With r²SCAN, we obtain for Zr2CoCuSn2 [I-42d] a volume of 19.4 Å³ per atom. Calculations on K2AlH5 [P4/mmm] with r²SCAN yield a volume of 15.4 Å³ per atom. Calculations on Sn3SbTe2 [Pnma] with r2SCAN+rVV10 yield a volume of 30.3 Å³ per atom. Calculations on ZrTiTe3 [P2_1/m] with r²SCAN yield a volume of 27.4 Å³ per atom. With r²SCAN, we obtain for HfTiO4 [P2/c] a volume of 11.1 Å³ per atom. With r2SCAN+rVV10, we obtain for Ag2HgGeTe4 [I-4] a volume of 31.7 Å³ per atom. With r²SCAN, we obtain for KCo2Se2 [I4/mmm] a volume of 20.9 Å³ per atom. Calculations on MgAl2Te4 [I-4] with r²SCAN yield a volume of 32.9 Å³ per atom. With r2SCAN+U, we obtain for ScVO3 [R-3] a volume of 10.9 Å³ per atom. In experiments on Be(OH)2 (P212121), the volume is 7.36 Å³/atom (5 K, diffraction). Calculations on beryllium hydroxide [P2_12_12_1] with r2SCAN+rVV10 yield a volume of 7.2 Å³ per atom. Calculations on Cu2SiSeS2 [Imm2] with r²SCAN yield a volume of 18.5 Å³ per atom. With HSEsol, we obtain for Na2SiTe4 [P2_1/c] a volume of 32.0 Å³ per atom. Calculations on NbMo2O6 [P4_2/mnm] with r²SCAN yield a volume of 11.5 Å³ per atom. With r²SCAN, we obtain for ZrNbGa [I4/mmm] a volume of 18.9 Å³ per atom. With r²SCAN, we obtain for Hf3TiN4 [Cmmm] a volume of 11.1 Å³ per atom. Calculations on Sr2ZnP2 [I4/mmm] with r²SCAN yield a volume of 29.6 Å³ per atom. When BaZnGe (P63/mmc) is measured, the volume is 27.68 Å³/atom (diffraction). Calculations on BaZnGe [P6_3/mmc] (non-spin-polarized) with r²SCAN yield a volume of 27.6 Å³ per atom. Calculations on Sc4GeS2 [Cmcm] with r²SCAN yield a volume of 19.4 Å³ per atom. With r²SCAN, we obtain for Zn2Sn2As3P [C2] a volume of 24.6 Å³ per atom. Calculations on Sc2OsAu [Fm-3m] with r²SCAN yield a volume of 17.7 Å³ per atom. Experiment gives Fe2O(BO3) (P21/c) a volume of 9.83 Å³/atom (diffraction). With r2SCAN+U, we obtain for Fe2O(BO3) warwickite [P2_1/c] a volume of 10.0 Å³ per atom. In the lab, In2O(PO4) (P-1) shows a volume of 12.28 Å³/atom (diffraction). Calculations on In2O(PO4) [C2/m] with r²SCAN yield a volume of 13.0 Å³ per atom. Calculations on Hf5AgSn3 [P6_3/mcm] with r²SCAN yield a volume of 20.9 Å³ per atom. Experiment gives KBr (Fm-3m) a volume of 35.69 Å³/atom (diffraction). Calculations on rock-salt KBr [Fm-3m] with r2SCAN+rVV10 yield a volume of 35.0 Å³ per atom.